Calculated properties

Q: What does LDA give for WMo2Cr [F-43m] (ε_biax = -0.75% in the (001) plane) (remark: without LO-TO splitting)?
A: The highest-frequency Γ mode without LO–TO splitting is 268 cm⁻¹.

Q: What does HSE06 give for NaLiBe2Sb2 [P-3m1] (ε_[11-20] = +1.2%, uniaxial) (remark: without LO-TO splitting)?
A: The highest-frequency Γ mode without LO–TO splitting is 497 cm⁻¹.

Q: What does HSE06+D3 give for NBrCl [P-1] (+1.6% biaxial strain in the (100) plane) (remark: without LO-TO splitting)?
A: The highest-frequency Γ mode without LO–TO splitting is 2547 cm⁻¹.

Q: What does PBEsol give for wurtzite ZnSe [P63mc] (+1% uniaxial strain along [11-20]) (remark: without LO-TO splitting)?
A: The highest-frequency Γ mode without LO–TO splitting is 214 cm⁻¹.
In the lab, unstrained ZnSe (zincblende, F-43m) shows a highest zone-centre phonon of 207 cm⁻¹ (Raman scattering).

Task: estimate the r2SCAN result for L21 Co2MnTi (remark: doubtful; without LO-TO splitting).
Answer: highest-frequency Γ mode without LO–TO splitting 260 cm⁻¹

Q: What does PBEsol give for In3BP2Sb2 [Cm] (remark: without LO-TO splitting)?
A: The highest-frequency Γ mode without LO–TO splitting is 531 cm⁻¹.

Task: estimate the PET-OMAD-S (machine-learned potential) result for TaGa [Cmcm] (remark: without LO-TO splitting).
Answer: highest-frequency Γ mode without LO–TO splitting 300 cm⁻¹

Q: What does SevenNet-l3i5 (machine-learned potential) give for MoPt [Pmma] (-1.6% biaxial strain in the (010) plane) (remark: without LO-TO splitting)?
A: The highest-frequency Γ mode without LO–TO splitting is 200 cm⁻¹.

Task: estimate the HSE06+D3(BJ) result for Ge2SSe3 [Cm] (-1.2% biaxial strain in the (001) plane) (remark: without LO-TO splitting).
Answer: highest-frequency Γ mode without LO–TO splitting 428 cm⁻¹

Task: estimate the PBEsol result for Sr2ScRuO6 [Fm-3m] (remark: not the ground state; without LO-TO splitting).
Answer: highest-frequency Γ mode without LO–TO splitting 819 cm⁻¹

Task: estimate the LDA result for PdAgZn [I4mm] (remark: without LO-TO splitting).
Answer: highest-frequency Γ mode without LO–TO splitting 216 cm⁻¹

Q: What does r2SCAN give for TiNb2Al9 [Fmmm] (at 7.5 GPa) (remark: without LO-TO splitting)?
A: The highest-frequency Γ mode without LO–TO splitting is 417 cm⁻¹.